| crystal | space group | system | functional | remark | result | expt. |
|---|---|---|---|---|---|---|
| perovskite KZnF3 | Pm-3m | - | HSE06+D3 | - | bulk elastic modulus 83 GPa | bulk modulus 80 GPa (adiabatic) |
| inverse Heusler CoFe2Si | F-43m, No. 216 | geometry optimized with r2SCAN | RPA | from ferromagnetic hcp Co | formation energy from the elements -0.29 eV per atom | - |
| LaNi | Cmcm | - | vdW-DF2 | - | atomic volume 25.3 Å3/atom | - |
| AlCTa2 MAX phase | - | - | optB86b-vdW | - | atomic volume 14.3 Å3/atom | - |
| hcp thulium | - | - | optB88-vdW | 4f moments left out | net spin moment 0.00 μB per atom | saturation moment per atom 7 μB (extrapolated to 0 K) |
| Ni5Pr | P6/mmm, No. 191 | - | vdW-DF3-opt2 | - | atomic volume 13.9 Å3/atom | volume 14.12 Å³/atom (diffraction) |
| antifluorite dipotassium sulfide | - | - | PBE | - | formation energy from the elements -1.08 eV per atom | formation enthalpy -380.6 kJ/mol, or -1.315 eV/atom (powder, 298.15 K, National Bureau of Standards selected value from evaluated thermochemical measurements) |
| Sc5Ge3 | P63/mcm | - | PBE | - | atomic volume 20.3 Å3/atom | - |
| Na2Ti6O13 (disodium hexatitanate) | C2/m, No. 12 | - | BEEF-vdW | - | unit-cell edge length a 15.297 Å; b lattice parameter 3.749 Å; cell length c 9.329 Å; unit-cell angle β 99.33 deg | - |
| BaTi4O9 (BT4) | Pmmn, No. 59 | - | HSEsol | - | theoretical direct gap E_g^dir 4.76 eV | - |
| melilite-type Ca2O7Si2Zn | - | - | r²SCAN | - | electronic contribution to the dielectric constant 2.88 | - |
| MgFe2O4 (magnesium ferrite) | Imma, No. 74 | at the r2SCAN+U geometry | G₀W₀@r2SCAN with spin-orbit coupling | - | theoretical band gap 2.19 eV | - |
| cubic lutetium(III) oxide | - | - | r2SCAN+rVV10 | - | formation energy from the elements -3.92 eV per atom | formation enthalpy -1878 kJ/mol (powder, 298 K, combustion calorimetry) |
| SnNb2O6 | C2/c | - | RPBE | - | atomic volume 13.9 Å3/atom | volume 12.87 Å³/atom (diffraction) |
| YB4 (yttrium tetraboride) | P4/mbm, No. 127 | - | vdW-DF3-opt2 | - | atomic volume 10.0 Å3/atom | volume 10.16 Å³/atom (diffraction) |
| NaCl-type neodymium(III) nitride | - | - | vdW-DF3-opt2 | - | formation energy from the elements -1.56 eV per atom | formation enthalpy -73 kcal/mol (NaCl type) |
| rock-salt LaSe | Fm-3m | - | PBE0 | - | formation energy from the elements -2.21 eV per atom | formation enthalpy -398.5 kJ/mol (298 K) |
| green phase BaCuDy2O5 | - | - | RPBE | - | unit-cell edge length a 12.350 Å; b lattice parameter 5.752 Å; cell length c 7.347 Å | a = 12.248, b = 5.66, c = 7.173 Å (diffraction, on the paper's own axes) |
| orthorhombic perovskite terbium orthoferrite | - | - | r2SCAN+D3 | 4f levels left out | theoretical direct gap E_g^dir 1.63 eV | - |
| Br5RbSn2 | I4/mcm, No. 140 | - | r2SCAN0 | - | theoretical direct gap E_g^dir 4.19 eV | optical gap 3.2 eV (powder, optical spectroscopy) |
| cadmoselite (cadmium(II) selenide) | - | - | r2SCAN+rVV10, harmonic | without LO-TO splitting | highest Γ-point phonon frequency 188 cm⁻¹ | - |
| wurtzite-stannite copper cadmium germanium sulfide | - | - | r²SCAN | - | unit-cell edge length a 7.707 Å; b lattice parameter 6.545 Å; cell length c 6.299 Å | a = 7.692, b = 6.555, c = 6.299 Å (diffraction, on the paper's own axes) |
| Fe2Mo3O8 | P63mc, No. 186 | - | r2SCAN0 | - | atomic volume 11.0 Å3/atom | volume 11.20 Å³/atom (diffraction) |
| LiFePO4 | Pnma | on the r2SCAN+U structure | r2SCAN+U with independent particles and HSE06's gap, where absorption reaches 1 per μm | - | theoretical optical bandgap 4.29 eV | - |
| Hf2InC MAX phase | P63/mmc | - | rVV10 | - | atomic volume 18.1 Å3/atom | - |
| Cu3Mg(OH)6Cl2 | P-3m1 | - | r2SCANh | - | atomic volume 10.8 Å3/atom | volume 10.88 Å³/atom (293 K, diffraction) |
| B10Ba2O17 | P-1, No. 2 | - | PBE+D3 | - | unit-cell edge length a 6.759 Å; b lattice parameter 9.954 Å; cell length c 10.175 Å; α 76.08 deg; unit-cell angle β 82.76 deg; angle between the a and b axes 72.99 deg | - |
| GdN (gadolinium(III) nitride) | Fm-3m, No. 225 | geometry optimized with r2SCAN | HISS | - | theoretical band gap 0.39 eV | GdN (Fm-3m): band gap 0.95 eV (film, 95 nm, optical absorption) |
| Mn3S12Sb4Sm2 | C2/m, No. 12 | - | vdW-DF-cx | 4f moments left out | spin magnetic moment μ_S on the manganese atom 3.98 Bohr magnetons | - |
| CuAl2-type iron hemiboride | - | - | revPBE | - | unit-cell edge length a 5.082 Å; cell length c 4.263 Å | a = 5.078, c = 4.249 Å (tetragonal) |
| Ag7AsS6 | P213 | - | HSE06 | - | unit-cell edge length a 10.599 Å | a = 10.475 Å (diffraction) |
| B1 magnesium monosulfide | - | - | r2SCAN+D3 | - | bulk elastic modulus 83 GPa | bulk modulus 78.9 GPa |